DFT results

Sn7C in Cm by r2SCAN meta-GGA → calculated band-gap energy 0.00 eV
BiAsO4 in I41/a by HSE06 hybrid DFT → calculated band-gap energy 4.42 eV
tetragonal ordered In₀.₅Al₀.₅Bi in I4̄2d by HSE06 hybrid DFT → calculated band-gap energy 0.00 eV
rhombohedral In₂Al₂PAs₃ in R3m, [11̄00]–[112̄0] shear strain: +2.25% by HSE06 hybrid DFT → calculated band-gap energy 1.42 eV
hexagonal MnCN₂ in P6̄m2, using the FeCN₂ cell parameters by PBEsol+DMFT → calculated band-gap energy 1.64 eV; vs expt.: unstrained MnCN2 (R-3m): band gap = 3.4 eV (powder, 295 K, N K-edge X-ray emission and absorption)
hexagonal MnCoGe in P63/mmc, +0.8% biaxial strain in the (10-10) plane by HSE06 hybrid DFT → calculated band-gap energy 0.00 eV
orthorhombic ordered In₀.₂Ga₀.₈As in Imm2 by HSE06 hybrid DFT → calculated band-gap energy 1.02 eV; vs expt.: In0.2Ga0.8As (alloy, F-43m): band gap = 1.13 eV (film, 300 K, direct; epitaxial single crystal on (100) GaAs, n = 1e17-1e18 cm-3, electroreflectance)
Co2WSi3 in P-4m2 by HISS+SOC → calculated band-gap energy 0.66 eV
tetragonal AuInSn₂ in P4mm by r2SCAN+D3(BJ)-ATM → calculated band-gap energy 0.00 eV
orthorhombic BaSrCdAs₂ in Cmc2₁, using the BaSrMgAs₂ cell parameters by optB88-vdW → calculated band-gap energy 0.53 eV
SrZnInAl2 in Imm2, on the lattice of SrZnInGa2 by HSE06 hybrid DFT → calculated band-gap energy 0.00 eV
hexagonal ordered Sn₀.₅Ge₀.₅ in P6̄m2, uniaxially strained by +1.5% along [0001], zero transverse strain by HSE06 hybrid DFT → calculated band-gap energy 0.00 eV